Simulation summary

ZnO (space group #216), +2.25% (001) biaxial strain, out-of-plane dimension fixed; DFT-HSE06; calculated E_gap 2.26 eV [measured: unstrained ZnO (zinc blende, F-43m): band gap = 3.27 eV]
Ti2In (space group I4/mmm); DFT-PBEsol; mean atomic volume 18.1 Å^3/atom
Li2CN2 (space group #139), (001) plane strained biaxially by +1.5%; DFT (LDA); mean atomic volume 11.3 Å^3/atom [measured: unstrained Li2CN2 (I4/mmm): volume = 11.78 Å³/atom (diffraction)]
TaAl2 (space group Fmmm), on the lattice of TaW2; rev-vdW-DF2; calculated E_gap 0.00 eV
WNb3 (space group P4/mmm); MACE-MPA-0 (machine-learned potential); lowest optical-branch frequency at the BZ center (negative for an imaginary mode) 107.0 cm-1
GaCuS2 (space group #156), with the lattice vectors of ScCuS2; DFT-PBEsol; average nearest-neighbor distance 2.289 Å; ⟨d_NN⟩ (Ga site, 6-fold coordination) 2.540 Å
AuAg2In (space group #187); DFT-PBEsol; room-temperature resistivity 6.7 μΩ cm
delafossite YCuO2 (space group #166); DFT (LDA); calculated E_gap 2.60 eV [measured: YCuO2 (phase not stated): optical gap = 3.5 eV]
B1 CsH; DFT (LDA); effective mass of electrons 0.41 mₑ
AgBiO2 (space group #166); DFT-PBEsol; D_calc 9.714 g/cm³; average nearest-neighbor distance 2.439 Å; length of lattice vector a 3.577 Å; unit-cell edge length c 16.14 Å; ⟨d_NN⟩ (O site, 6-fold coordination) 2.466 Å
Ta2NbN3 (space group P-6); MACE-MPA-0 (machine-learned potential); mean atomic volume 11.4 Å^3/atom
Ba2SrAl3Ge3H3 (space group R3); DFT-PBEsol; direction-averaged hole mass m_h (harmonic mean) 1.034 mₑ; modulus of rigidity (Hill average) 40.42 GPa; isotropic Young's modulus in the Voigt–Reuss–Hill (VRH) scheme 96.04 GPa; highest zone-center phonon frequency of the computed cell 1236 cm-1; energy of mixing ΔE_mix (reference states: BaAlGeH and SrAlGeH, both in space group P3m1) 1.822 meV/atom; VRH Poisson's ratio 0.188
InAlN2 (space group R-3m), on the lattice of ScAlN2; DFT-HSE06; calculated E_g^dir 4.064 eV [measured: Al0.5In0.5N (alloy, wurtzite, P63mc): optical gap = 2.56 eV (film, sputtered on sapphire, degenerate n-type 10^20-10^21 cm-3, Burstein-Moss shifted)]
ordered Sc0.25In0.75N (space group #221); PET-OMAD-S (machine-learned potential); mean atomic volume 12.3 Å^3/atom
Ga (space group Cmce), at 10 GPa; DFT-PBEsol (remark: without LO-TO splitting); highest optical phonon frequency at Γ 287 cm-1 [measured: Ga (Cmce) at ambient pressure: highest zone-centre phonon = 246 cm⁻¹ (Raman scattering)]
cubic NbC, under uniaxial strain of +1.5% in the [001] direction, other dimensions fixed; PW91; density of states N(E) averaged over approximately E_F ± 0.2 eV 0.370 states/eV per atom; average Fermi velocity 8.016 10⁵ m/s